DFT results

Formula, Symmetry, observed, Functional, Calculated band gap [eV]
barium digermanate, C2/c, -, G0W0 with spin-orbit coupling, 6.08
TlZnGaO4, R3m, -, an optimally tuned hybrid with spin-orbit coupling, 2.39
Bi2GeTe4, R-3m, band gap 0.2 eV (0 K), HSE, 1.00
Ga₄SiSb₂Te, I4̄2m, -, HSE06+D3, 1.09
Na2(O2)Br, C2/c, -, HSE, 2.62
Cr₅Se₆S₂, C2/m, -, r²SCAN, 0.00
WBi₆O₁₂, R3̄, -, HSE, 3.33
Mg3TeO6, R-3, -, HSE, 5.10
AuSrO₂, C2/m, -, PBE0, 3.78
Y6WO12, R-3, -, DD-RSH-CAM with spin-orbit coupling, 5.71
Sr₂Ge₃O₈, C2/m, -, r²SCAN0, 5.96
caesium tribromide, Pnma, -, DD-RSH-CAM with spin-orbit coupling, 4.81
YCuOSe, P4/nmm, "optical gap 2.58 eV (tetragonal, powder, direct, diffuse reflection)", HSE, 2.40
ZnAlAsS, R3m, -, HSE06+D3, 2.34
dicalcium lead tetraoxide, Pbam, "band gap 2.94 eV (orthorhombic, powder)", an optimally tuned hybrid with spin-orbit coupling, 3.25
half-Heusler BiCoZr, -, -, HSE, 1.31